Computed values

At the MACE-MPA-0 (machine-learned potential) level, tetragonal PdCoZr₄ (space group P4/mmm, tetragonal) shows an average volume per atom of 19.4 Å³ per atom.

At the LDA level, trigonal Mo₂STe₃ (space group P3̄m1, trigonal) ((0001) in-plane biaxial strain of -1%) shows an average volume per atom of 21.8 Å³ per atom.

At the r²SCAN level, Pb3Si5 (space group I-42m) shows an average volume per atom of 26.9 Å³ per atom.

At the LDA level, SnBi4S7 (space group P-3m1) (-1.2% uniaxial strain along [11-20]) shows an average volume per atom of 24.1 Å³ per atom.

At the PBEsol level, TaRhPb (space group F-43m) shows an average volume per atom of 19.9 Å³ per atom.

According to r²SCAN, orthorhombic GaAlBaSe₄ (space group Ama2, orthorhombic) (+1.5% strain applied along the [001] axis) has an average volume per atom of 29.5 Å³ per atom.

According to r2SCAN+rVV10, monoclinic AgRhTe₄ (space group P2/m, monoclinic) has an average volume per atom of 26.2 Å³ per atom.

At the PET-OMat-S (machine-learned potential) level, In4N3As (space group P3m1) (-3.6% uniaxial strain along [0001]) shows an average volume per atom of 18.6 Å³ per atom.

Measurements on unstrained Au2Nb3 (I4/mmm) find a volume of 17.34 Å³/atom (diffraction). According to BLYP, tetragonal Au₂Nb₃ (space group I4/mmm, tetragonal) (+3% strain applied along the [100] axis) has an average volume per atom of 18.9 Å³ per atom.

At the r²SCAN level, rhombohedral Al₄InP₅ (space group R3m, rhombohedral) (at a pressure of 3 GPa) shows an average volume per atom of 20.8 Å³ per atom.

At the r²SCAN level, Ti3Cu2 (space group I4/mmm) (at 8 GPa) shows an average volume per atom of 14.0 Å³ per atom.

When Ca2GeO4 (Pnma) is measured, the volume is 14.46 Å³/atom (295 K, diffraction). At the rigid-ion Morse (force field) level, orthorhombic calcium orthogermanate (space group Ama2, orthorhombic) shows an average volume per atom of 13.6 Å³ per atom.